At the r²SCAN level, Al2BiLaO6 in Imm2 (remark: doubtful: the cells may differ in a second way, such as a distortion that only some of them made, so their differences needn't come from the stated change) shows a calculated direct band gap of 4.042 eV.

At the HSE06 level, GaLiSeS in I212121 (+1.5% biaxial strain in the (001) plane, other dimensions held) shows a calculated direct band gap of 3.552 eV, a strain-induced change in total energy of 2.631 meV atom⁻¹ and a ⟨σ∥⟩ (tension positive) of 1.257 GPa.

At the HSE06 level, Zn2Pb3S2Se3 in R3m (on the lattice of Pb3Sn2S2Se3) shows a calculated direct band gap of 1.027 eV.

According to HSE06, Mg5Se4Te in R3m has a calculated direct band gap of 2.401 eV.

According to HSE06, Lu2OSeF2 in R-3m (-1% biaxial strain in the (11-20) plane) has a calculated direct band gap of 3.869 eV.

According to PBE0, beta-Ga2O3 in C2/m (+2% uniaxial strain along [010], other dimensions held) has a calculated direct band gap of 4.701 eV. Experiment gives unstrained Ga2O3 (β, C2/m) a smallest direct gap of 4.9 eV (ARPES).

According to PBEsol, Zn2CdMgO4 in Amm2 has a calculated direct band gap of 0.674 eV.

At the DD-RSH-CAM level, Ga2HgS2Se2 in C2 (at 2 GPa) shows a calculated direct band gap of 2.588 eV.

At the HSE06 level, GeSi2 in C2/m shows a calculated direct band gap of 1.675 eV.

At the HSE06 level, NaBC in P63/mmc shows a calculated direct band gap of 1.996 eV and a median optical transition energy of 4.422 eV.

According to HSE06, anatase-type ZrO2 in I41/amd (at 8 GPa) has a calculated direct band gap of 5.906 eV. In the lab, ZrO2 (monoclinic, P21/c) at ambient pressure shows a smallest direct gap of 5.3 eV (electron energy loss spectroscopy).

According to DD-r²SCANH, AlAuSe2 in I-42d has a calculated direct band gap of 1.270 eV.

According to GW (G0W0 from r²SCAN), Ga2Ag2TeSe3 in C2 (on the lattice of Ag2Al2TeSe3) has a calculated direct band gap of 1.387 eV.

At the HISS+SOC level, K2CsAsO4 in I-42m (at 2.5 GPa) shows a calculated direct band gap of 6.491 eV.

At the r²SCAN level, orthorhombic molybdenum trioxide shows a calculated direct band gap of 0.351 eV. In the lab, MoO3 (orthorhombic alpha-MoO3, Pnma) shows a smallest direct gap of 3.2 eV (nanostructure, diffuse reflectance spectroscopy).

According to HSE12s, BaSr3Sn4O12 in P4/mmm has a calculated direct band gap of 4.100 eV.